Simulation summary

crystal; space group; system; functional; remark; result; observed
Nb3B2; P4/mbm; +3% uniaxial strain along [110]; PET-MAD-S 1.6 (machine-learned potential); -; V/N 13.0 Å^3/atom; -
SbTeSe4; P2/m; -; optPBE-vdW; -; density of states N(E) averaged over approximately E_F ± 0.4 eV 0.361 states/eV per atom; -
LuBaTe2F; P4/mmm; -; DFT-HSE06; -; computed smallest direct gap 1.611 eV; -
corundum-type In2O3; -; sheared by +2.25% between the [1-100] and [11-20] axes; r2SCAN+D4; doubtful; direction-averaged hole mass m_h (harmonic mean) 1.594 m₀; -
AgCu5 intermetallic; P2/m; -; MACE-MPA-0 (machine-learned potential); -; formation energy from the elements 0.07 eV atom⁻¹; -
scandium oxide Sc6O; P-31m; -; M06-SX; -; density of states N(E) averaged over approximately E_F ± 0.2 eV 0.768 states/eV per atom; -
lanthanum tungsten oxide La2WO6; C2/m; -; DFT-HSE06; -; computed energy band gap 3.09 eV; -
C8H2I4O4; C2/m; at p = 4.5 GPa; r2SCAN+D3(BJ); -; direction-averaged hole mass m_h (harmonic mean) 0.699 m₀; -
cesium potassium phosphide Cs3K3P2; R-3m; -; MACE-MPA-0 (machine-learned potential); -; formation energy from the elements -0.04 eV atom⁻¹; -
lead cadmium selenide Pb3CdSe4; R-3m; -; GFN1-xTB (tight binding); -; "single-crystal elastic constant C44 33.09 GPa; VRH Poisson's ratio 0.346; polycrystalline longitudinal elastic wave velocity v_l 3.553 km/s; aggregate shear-wave velocity V_S 1.725 km/s; θ_D^el 195.6 K"; -
Fe2Si8As3P5; P1; P1 configuration, 53% heteroatomic pairs; PET-OMat-S (machine-learned potential); -; relative energy taking the P1 atomic ordering with 58% unlike-species pairs as zero -3.582 meV per atom; -
titanium sulfide TiS2; Pa-3; -; r2SCAN+D3(BJ); -; K_0 115 GPa; TiS2 (P-3m1): bulk modulus = 45.9 GPa (by x-ray diffraction under pressure)
cobalt platinum silicide Co3Pt2Si5; P4/mmm; -; DFT-r2SCAN; -; density of states N(E) averaged over approximately E_F ± 0.2 eV 0.596 states/eV per atom; -
Ru2AgCu3 intermetallic; Amm2; +3% axial strain in the [001] direction; r2SCAN+SOC; -; V/N 13.5 Å^3/atom; -
Mg2Co2Pb intermetallic; P4/mbm; -; DFT-r2SCAN; -; "density of states N(E) averaged over approximately E_F ± 0.2 eV 0.702 states/eV per atom; electron spin polarization in an energy window around E_F -42.67 %; maximum local spin moment 1.621 μB"; -
Li2TlNbO4; I-42m; -; DFT-PBEsol; -; K_0 56 GPa; -
C2N2Te; Cmce; -; DFT (LDA); -; computed smallest direct gap 3.092 eV; -
RhNiAl2 intermetallic; Fm-3m; -; rSCAN; -; "density of states N(E) averaged over approximately E_F ± 0.2 eV 0.589 states/eV per atom; mean carrier speed at the Fermi energy 5.063 10⁵ m/s"; -
Ge4SeTe3; Cm; -; DFT-PBEsol; -; electron band mass 0.18 m₀; -
MnPd2Li; Fm-3m; -; DFT-PBEsol; -; net spin moment 1.11 μ_B/atom; -
Sr10N4SeS3; P1; (010) biaxial strain, ε_∥ = -3%, ε_⊥ = 0; DFT-HSE06; -; electron band mass 0.32 m₀; -
hawleyite (CdS); -; +1% axial strain in the [110] direction; PET-OMat-S (machine-learned potential); -; "E(ε) − E(0) 0.444 meV per atom; uniaxial stress (+ tensile, − compressive) 0.524 GPa"; -
HgCu5 intermetallic; Amm2; -; r2SCAN+D4+SOC; -; "density of states N(E) averaged over approximately E_F ± 0.2 eV 0.270 states/eV per atom; ΔE relative to P-62m 34.74 meV per atom"; -
Ga3PAs2; Immm; in the unit cell of In3PAs2; DFT-r2SCAN; -; "average nearest-neighbor distance 2.680 Å; average of the 6 shortest interatomic distances from the Ga site 2.816 Å"; -